Volume: calculated and measured

Na3B7O12 (P-1): expt.: 10.55 Å³/atom (diffraction) | calculated: DFT-r2SCAN 10.6 Å³/atom
Pb4FeSb6S14 (P21/c): expt.: 23.81 Å³/atom (diffraction); 24.27 Å³/atom (296 K, diffraction); 24.14 Å³/atom (diffraction) | calculated: PBE0 25.13 Å³/atom; DFT (LDA) 21.86 Å³/atom; DFT-r2SCAN 25.02 Å³/atom
TbRh2Si2 (I4/mmm): expt.: 16.16 Å³/atom (diffraction); 16.22 Å³/atom (diffraction) | calculated: DFT-PBE 16.52 Å³/atom; DFT-r2SCAN 16.27 Å³/atom
Na10SrSn12 (I-43m): expt.: 30.69 Å³/atom (293 K, diffraction) | calculated: r²SCAN+rVV10 30.47 Å³/atom; DFT-r2SCAN 31.04 Å³/atom
moganite (SiO2): expt.: 12.67 Å³/atom (298 K, diffraction) | calculated: DFT (LDA) 11.53 Å³/atom; DFT-HSE06 13.46 Å³/atom; DFT-r2SCAN 12.65 Å³/atom
KNi2Se2 (I4/mmm): expt.: 20.49 Å³/atom (diffraction); 20.49 Å³/atom (300 K, diffraction) | calculated: DFT-r2SCAN 19.94 Å³/atom; DFT (LDA) 18.31 Å³/atom; DFT-PBE 20.61 Å³/atom
C3H10PO3N (P21): expt.: 8.53 Å³/atom (150 K, diffraction) | calculated: r²SCAN+rVV10 8.17 Å³/atom
C2H10CeCl3O3 (P-1): expt.: 12.31 Å³/atom (150 K, diffraction); 12.06 Å³/atom (150 K, diffraction) | calculated: r²SCAN+rVV10 11.63 Å³/atom
Pb8O5(PO4)2 (C2/m): expt.: 16.77 Å³/atom (diffraction) | calculated: r²SCAN+rVV10 16.61 Å³/atom
NaNd(SO4)2 (P-1): expt.: 13.00 Å³/atom (diffraction) | calculated: DFT-r2SCAN 12.78 Å³/atom
YP (Fm-3m): expt.: 22.69 Å³/atom (diffraction); 22.57 Å³/atom (diffraction) | calculated: DFT-PBEsol 21.99 Å³/atom; DFT-PBE 22.78 Å³/atom; DFT (LDA) 21.45 Å³/atom
Pr3TiSb5 (P63/mcm): expt.: 26.33 Å³/atom (295 K, diffraction) | calculated: DFT-r2SCAN 27.43 Å³/atom; r²SCAN+rVV10 27 Å³/atom
SiO2 (C2221): expt.: 15.08 Å³/atom (diffraction) | calculated: SevenNet-0 (machine-learned potential) 15.8 Å³/atom; DFT-PBE 15.72 Å³/atom; DFT-PBEsol 15.3 Å³/atom
C10H14B2Cl4MnN2O4 (P-1): expt.: 10.97 Å³/atom (100 K, diffraction) | calculated: r²SCAN+rVV10 10.61 Å³/atom
La2TiO5 (Pnma): expt.: 15.47 Å³/atom (diffraction); 15.32 Å³/atom (diffraction); 15.46 Å³/atom (293 K, diffraction) | calculated: DFT-PBE 15.69 Å³/atom; DFT-PBEsol 15.18 Å³/atom; DFT-r2SCAN 15.49 Å³/atom
C11H15AuCl2N2O2 (P1): expt.: 10.55 Å³/atom (296 K, diffraction) | calculated: r²SCAN+D3(BJ)-ATM 9.979 Å³/atom; r²SCAN+D3(BJ) 9.87 Å³/atom